First-principles data

Calculations on K3BiO in P1 with HSE06 yield a computed electronic band gap of 1.12 eV.
Experimentally, In0.75Al0.25P (alloy, P63mc) has a band gap of 2.05 eV (nanostructure, 300 K, cathodoluminescence). With HSE06, we obtain for ordered In₀.₇₅Al₀.₂₅P in P4̄3m, cubic a computed electronic band gap of 2.02 eV.
Experimentally, WSb2O6 (P-1) has a band gap of 2.42 eV (nanostructure, UV-vis absorption edge of a suspension). Calculations on WSb₂O₆ in P1, triclinic with r2SCANh yield a computed electronic band gap of 2.61 eV.
Calculations on La2ReO4Cl2 in Cmmm with HSE06 yield a computed electronic band gap of 2.05 eV.
Calculations on Mg₅Bi₂Se₂ in I4̄2d, tetragonal with r2SCAN+rVV10 yield a computed electronic band gap of 1.08 eV.
With HSE06, we obtain for MgCr₂O₇ in Pa3̄, cubic a computed electronic band gap of 3.78 eV.
With PBE0, we obtain for NaMn₂FeO₆ in Pnma, orthorhombic a computed electronic band gap of 3.52 eV.
With HSE06, we obtain for YBi₂₂MoAs₈Te₂₄ in Cm, monoclinic a computed electronic band gap of 0.39 eV.
Calculations on Sr₂Cd₂Bi₃ in C2/m, monoclinic with HSE06 with spin-orbit coupling yield a computed electronic band gap of 0.00 eV.
Measurements on AgO (P21/c) find a band gap of 1.1 eV (upper end of a quoted experimental range). Calculations on tetragonal AgO with HSE06 yield a computed electronic band gap of 0.94 eV.
With HSE06, we obtain for Cs₃Ta₂As₄O₁₂Cl in C2/m, monoclinic a computed electronic band gap of 4.09 eV.
In the lab, ZnGeP2 (I-42d) shows a band gap of 2.2 eV. With TASK, we obtain for chalcopyrite ZnGeP₂ in I4̄2d, tetragonal a computed electronic band gap of 1.81 eV.